Calculated properties

compound	space group	system	functional	remark	conduction-band effective mass [m_0]	measured
rock-salt AgCl	Fm-3m	-	optB88-vdW	-	0.27	electron mass 0.3988 m_e (cyclotron resonance)
antifluorite Li₂Te	-	-	r2SCAN	-	0.35	-
SrMg₂N₂	P-3m1	-	PBE+D3	-	0.18	-
CsHgF₃	Pm-3m	keeping the CsCdF₃ lattice	optB88-vdW	-	0.33	-
TiSiC₂	P3m1	uniaxial strain ε = -2% along [0001]	LDA	-	0.23	-
zinc-blende AlP	F-43m	-	PBE	-	0.32	-
T2-MgAl₂C₂	-	uniaxial ε_[11-20] = +2%, ε_⊥ = 0	PBE	-	0.37	-
ordered Mg₀.₅Hg₀.₅S	P-4m2	uniaxial strain ε = -3% along [001]	PBEsol	-	0.14	-
ScAlN2	R-3m	-	WC	-	0.36	-
LaYNb₂O₈	C2	-	PBE	doubtful	1.38	-
ordered Ga₀.₅Al₀.₅P	P-4m2	+1% (001) biaxial strain	r2SCAN	-	0.30	-
BeTe	F-43m	uniaxial strain ε = -1% along [111]	PBEsol	-	0.34	-
YPS4	I-4	on the lattice of InPS4	PBEsol	-	5.76	-
AlH₃	R-3c	under an applied pressure of 20 GPa	revPBE+D3(BJ)	-	0.34	-
fluorite CaF₂	-	-1.5% (001) biaxial strain	PBE	-	0.56	-
zinc-blende CdTe	F-43m	+0.5% biaxial strain in the (001) plane	WC	-	0.05	unstrained CdTe (zincblende, F-43m): electron mass 0.096 m_e (298 K)
6H-SiC	P6₃mc	uniaxial strain ε = +3% along [0001]	PBEsol	-	0.67	unstrained SiC (6H, P63mc): electron mass 0.69 m_e
Li₃Sb	Fm-3m	-	PBE	-	0.36	-
antifluorite Li2S	Fm-3m	-	PBE	-	0.40	-
BeMgZnTe3	P3m1	-	PBE	-	0.14	-
rock salt SrS	Fm-3m	uniaxial ε_[001] = +1%, ε_⊥ = 0	PBE	doubtful	0.40	-
half-Heusler TiNiSi	-	uniaxial strain ε = +1.2% along [001]	LDA	doubtful	0.88	-
Rb3NbO8	I-42m	-	PBEsol	-	1.99	-
Ga3P2Sb	I-4m2	-	PW91+SOC	-	0.07	-
ordered Cd₀.₅Zn₀.₅S	P-4m2	-	PBEsol+D3(BJ)+SOC	-	0.14	-
BaF2	Fm-3m	on the lattice of PbF2	PBEsol	-	0.47	-
InAl₂P₂As	P3m1	-	PBEsol	-	0.34	-
Ca4Te3S	Pm-3m	-	LDA	-	0.31	-
ringwoodite (Mg₂SiO₄)	-	-	BLYP	-	0.40	-
rock salt SrSe	Fm-3m	uniaxial strain ε = -0.75% along [001]	WC	doubtful	0.37	-
chalcopyrite AgAlTe₂	-	-	PBE	-	0.10	-
c-BAs	-	-1.2% (111) biaxial strain	WC	-	0.30	-